Computed values

trigonal Mo2SSe2Te (space group P3m1), -1.6% biaxial strain in the (0001) plane / PBE0@PBE / calculated band-gap energy: 1.61 eV
CaF2 (space group P42/mnm), +1.2% biaxial strain in the (001) plane / DFT (PBE) (remark: without LO-TO splitting) / highest Γ-point phonon frequency: 402 cm^-1 [measured: unstrained CaF2 (fluorite, Fm-3m): highest zone-centre phonon = 320 cm⁻¹ (Raman spectroscopy)]
NaInTe2 (space group I4/mcm) / PET-MAD-S 1.6 (machine-learned potential) (remark: without LO-TO splitting) / highest Γ-point phonon frequency: 189 cm^-1
AlTaO4 (space group Cmmm) / DFT (PBE) (remark: without LO-TO splitting) / highest Γ-point phonon frequency: 821 cm^-1
monoclinic MgHg3Ge2Se8 (space group C2), +0.8% biaxial strain in the (001) plane / PBEsol+D3(BJ) / electron effective mass m*: 0.06 mₑ
tetragonal rubidium niobate (space group P4mm) / DFT (PBEsol) (remark: doubtful) / length of lattice vector c: 5.456 angstrom
inverse Heusler Mn2CoAl / MACE-MPA-0 (machine-learned potential) / volume: 11.7 Å³ per atom
3C-silicon carbide, +4.5% shear strain between [001] and [110] / GFN1-xTB (tight binding) / E_strained − E_unstrained: 12.61 meV per atom / tangential stress: 7.971 GPa
Co3As4O6F6 (space group I-43m) / PBE+U / ΔHf: -1.94 eV per atom
zircon-type yttrium arsenate (space group I4_1/amd) / DFT (PBE) / volume: 13.5 Å³ per atom [measured: volume = 12.40 Å³/atom (diffraction)]
rhombohedral Ga4BAs2Sb3 (space group R3m) / PET-MAD-S 1.6 (machine-learned potential) / volume: 24.2 Å³ per atom
BaH2 (space group P63/mmc) / DFT (PBE) / volume: 17.1 Å³ per atom [measured: BaH2 (Pnma): volume = 18.54 Å³/atom (diffraction)]
PdNiGe (space group P3m1) / PET-OMat-S (machine-learned potential) / ΔHf: -0.30 eV per atom
rhombohedral TiCrC (space group R3m) / MACE-MPA-0 (machine-learned potential) / B0: 161 GPa
tetragonal ZnGeSn2N4 (space group I-4), -2.4% biaxial strain in the (001) plane / CHGNet 0.3.0 (machine-learned potential) / volume: 14.1 Å³ per atom
hexagonal manganese phosphide (space group P6_3/mmc) / LAK (remark: doubtful: it includes the strain energy of another functional's geometry) / ΔHf: -0.30 eV per atom [measured: MnP (Pnma): formation enthalpy = -27 kcal/mol (298 K)]
hexagonal CaZnO2 (space group P-6m2) / MACE-MPA-0 (machine-learned potential) / elastic stiffness constant C44: 55.35 GPa
rhombohedral InGa2AlO6 (space group R3), -1% biaxial strain in the (0001) plane / DFT (PBE) / lattice parameter along the a axis: 5.092 angstrom / length of lattice vector c: 13.75 angstrom / density ρ: 6.087 g/cm^3 / mean nearest-neighbour distance: 1.943 angstrom / shortest In nearest-neighbour distance: 2.092 angstrom / longest In–neighbour distance in the first coordination sphere: 2.283 angstrom
cubic aluminum phosphide, +1.2% biaxial strain in the (110) plane / GW (G0W0@PBE) / calculated smallest direct gap: 3.671 eV [measured: unstrained AlP (F-43m): smallest direct gap = 3.6 eV (298 K, at zone centre)]
hexagonal Ru5Pt (space group P-6m2), -0.75% biaxial strain in the (0001) plane / PET-OMAD-S (machine-learned potential) / E_strained − E_unstrained: 3.061 meV per atom / mean biaxial stress (tension positive): -4.914 GPa
MgZn3O4 (space group P3m1), -2.4% biaxial strain in the (0001) plane / SevenNet-0 (machine-learned potential) / E_strained − E_unstrained: 9.629 meV per atom / mean biaxial stress (tension positive): -5.321 GPa
monoclinic WMo3Se2Te6 (space group Cm) / r2SCAN+rVV10 (remark: doubtful: it includes the strain energy of another functional's geometry) / ΔHf: -0.34 eV per atom
rhombohedral Mg5Zn2O7 (space group R-3m), -2.25% uniaxial strain along [11-20] / DFT (PBEsol) / calculated smallest direct gap: 3.137 eV
TiSeTe, two-dimensional (2D) nanosheet, on the lattice of MoSeTe / DFT (PBE) / lowest zone-center optical phonon frequency (negative if imaginary): 70.94 cm^-1
Ni4GeSi3 (space group R3), +3% biaxial strain in the (0001) plane / DFT (PBEsol) / E_strained − E_unstrained: 15.14 meV per atom / mean biaxial stress (tension positive): 6.412 GPa
orthorhombic NaYZr2O6 (space group Amm2), started as Cm / MACE-MPA-0 (machine-learned potential) / volume: 14.6 Å³ per atom
tetragonal InGaAl2N4 (space group P-4m2) / PET-OMat-S (machine-learned potential) / lowest zone-center optical phonon frequency (negative if imaginary): 119.1 cm^-1
anti-Ruddlesden-Popper Ba4Sb2O (space group I4/mmm) / DFT (r2SCAN) / calculated band-gap energy: 0.96 eV
orthorhombic silica (space group Pccn), +1% biaxial strain in the (100) plane / DFT (r2SCAN) / longest Si–neighbour distance in the first coordination sphere: 1.622 angstrom / out-of-plane strain normal to (100): -0.925 %
rhombohedral WSTe (space group R3m), R3m order with 55% unlike pairs / revPBE (remark: doubtful: it includes the strain energy of another functional's geometry) / energy difference ΔE with respect to the R3m arrangement having 40% dissimilar-atom pairs: -41.67 meV per atom
orthorhombic Na9Ga4 (space group Cmcm), +3% biaxial strain in the (001) plane, other dimensions held / DFT (PBEsol) (remark: doubtful) / N(E) within ~0.4 eV of EF: 0.408 states/eV per atom
Cs2TeI6 (space group Fm-3m) / hybrid DFT (HSE06) / calculated smallest direct gap: 2.194 eV